DFT results

K4Mn3ZnF12 (Im-3m) by r2SCAN => maximum local spin moment 4.610 μ_B
HgGa2S4 (Aem2) by PBEsol => volume 22.1 Å^3/atom; vs measured: HgGa2S4 (I-4): volume = 22.21 Å³/atom (diffraction)
InGaNSb (P3m1) by LAK (remark: doubtful) => average Fermi velocity 4.578 10⁵ m/s
La2ScAlO6 (I4/m), (100) in-plane biaxial strain of +1.5% by PBEsol => volume 12.1 Å^3/atom
KTlTeF6 (P42/mmc), P = 3 GPa by PET-OMat-S (machine-learned potential) => volume 17.4 Å^3/atom
TeSeMoO9 (Amm2) by PBE (remark: doubtful) => electronic density of states near the Fermi level (within about 0.4 eV) 0.281 states/eV per atom
Sc2BiAlO6 (R3) by r2SCAN => Hill shear modulus 70.18 GPa, modulus of elasticity (Hill average) 185.6 GPa, C11 302.2 GPa, C12 149.8 GPa, C13 118.5 GPa
In2Ga3AlAs6 (Cm) by HSE06@PBE => computed E_g^dir 0.866 eV
molybdenum dioxydibromide, atomically thin sheet, both in-plane lattice constants changed by +1% by rSCAN => computed energy gap 1.73 eV
Sn2CGe (R3m), +2.25% biaxial strain in the (0001) plane by LDA => a-axis lattice constant 3.958 Å, c-axis length 19.46 Å, mass density 6.075 g cm⁻³, average nearest-neighbor distance 2.316 Å, shortest center-to-vertex distance in the Ge coordination polyhedron 2.535 Å, longest Ge–neighbour distance in the first coordination sphere 2.614 Å
InGaTeSe (Ima2), ε_[100] = -1%, uniaxial by r2SCAN => longest In–neighbour distance in the first coordination sphere 3.598 Å, mean ε_trans 0.283 %
Cu2ZnSnS4 (I-42m), +1% uniaxial strain along [001] by PBE => a-axis lattice constant 5.444 Å, c-axis length 11.07 Å, mass density 4.449 g cm⁻³, average nearest-neighbor distance 2.345 Å, shortest center-to-vertex distance in the Zn coordination polyhedron 2.377 Å, longest Zn–neighbour distance in the first coordination sphere 2.377 Å; vs measured: unstrained Cu2ZnSnS4 (kesterite, I-42m): a = 5.427, c = 10.848 Å (powder, X-ray diffraction), density = 4.54 g/cm³ (powder, measured density, not X-ray, direct density measurement)
TiTa (P3m1), at 3 GPa by PBEsol => a-axis lattice constant 2.872 Å, c-axis length 14.37 Å, mass density 11.11 g cm⁻³, average nearest-neighbor distance 2.853 Å, shortest center-to-vertex distance in the Ta coordination polyhedron 2.872 Å, longest Ta–neighbour distance in the first coordination sphere 3.007 Å
Pb2SnTiO6 (P4/mmm) by HSEsol => computed E_g^dir 3.044 eV
anatase (titanium(IV) oxide) by HSE06 => computed energy gap 3.62 eV; vs measured: band gap = 3.2 eV (anatase, bulk)
Au2InSn (P4/mmm) by PET-OMat-S (machine-learned potential) (remark: doubtful: it relaxed to a cell whose proportions differ from the given one's by over 8%) => volume 22.2 Å^3/atom
W3MoO12 (I4mm), (001) in-plane biaxial strain of +1% by PBEsol => volume 14.1 Å^3/atom
α-Zr (P63/mmc), -0.5% uniaxial strain along [0001] by PBE => computed energy gap 0.00 eV; vs measured: unstrained Zr (P63/mmc): band gap = 0 eV (a metal, no gap)
MnFe2PtPd8 (Pmm2) by PBEsol => electronic density of states near the Fermi level (within about 0.4 eV) 0.868 states/eV per atom, spin polarization P close to the Fermi level -26.68 %, maximum local spin moment 3.823 μ_B
Mg2SnBr6, atomically thin sheet, both in-plane lattice constants changed by +0.8% by HSE03 => computed E_g^dir 3.807 eV
GaAl6As6Bi (R3m) by PBE => enthalpy of formation -0.36 eV per atom
Fe2PdNiB2 (Cm), [100]–[010] shear strain: +2.25% by PBEsol => average nearest-neighbor distance 2.102 Å, shortest center-to-vertex distance in the Ni coordination polyhedron 2.063 Å, longest Ni–neighbour distance in the first coordination sphere 2.135 Å
trisilver arsenide (Pmm2), (001) in-plane biaxial strain of -2% by rev-vdW-DF2 => volume 17.9 Å^3/atom
Cu3Au-type Ag3Au, at the lattice parameters of Ag3In by WC (remark: doubtful) => average Fermi velocity 10.69 10⁵ m/s